- cubic Cd1 Cu3 O12 Ti4 [Im-3, no. 204]: HSE06+D3 total (electronic + ionic) dielectric constant 138.0
- catangasite (Ca3Ga3TaSi2O14): PBE+D3 total (electronic + ionic) dielectric constant 28.7; vs observed: static permittivity 16.29 (in the basal plane, 295 K, free)
- Ca2ZnSi2O7 [P-421m]: HSE06+D3 total (electronic + ionic) dielectric constant 10.4; vs observed: static permittivity 11 (polycrystal, microwave measurement)
- Y3Al5O12 garnet: r²SCAN0 total (electronic + ionic) dielectric constant 10.4; vs observed: static permittivity 10.6 (garnet, single crystal, microwave frequency)
- B4C [Cm]: r²SCAN+D3 total (electronic + ionic) dielectric constant 7.8; vs observed: B4C (rhombohedral, R-3m): static permittivity 10
- orthorhombic erbium ferrite (ErFeO3) [Pnma, no. 62]: HSEsol total (electronic + ionic) dielectric constant 24.1
- wolframite-type magnesium molybdate: r2SCAN meta-GGA total (electronic + ionic) dielectric constant 14.3; vs observed: MgMoO4 (C2/m): static permittivity 7 (polycrystal, microwave measurement)
- baghdadite (Ca3ZrSi2O9): PBE+D3 total (electronic + ionic) dielectric constant 12.5; vs observed: static permittivity 10.6 (ceramic, at microwave frequency)
- alpha-nitrate of potash: DFT (PBEsol) total (electronic + ionic) dielectric constant 4.8; vs observed: static permittivity 4.37 (powder, 293 K, radio-frequency dielectric measurement)
- orthorhombic Li1 Mg1 O4 V1 [Cmcm, no. 63]: r²SCAN+rVV10 total (electronic + ionic) dielectric constant 8.8; vs observed: static permittivity 9.1 (microwave dielectric measurement)
- scheelite-type europium(II) tungstate: RPBE total (electronic + ionic) dielectric constant 14.5; vs observed: static permittivity 7.3 (scheelite type, at 450 kHz)
- NaBrO3 [P213]: r²SCAN+rVV10 total (electronic + ionic) dielectric constant 5.8; vs observed: static permittivity 5.7 (298 K, constant stress, at 1 kHz)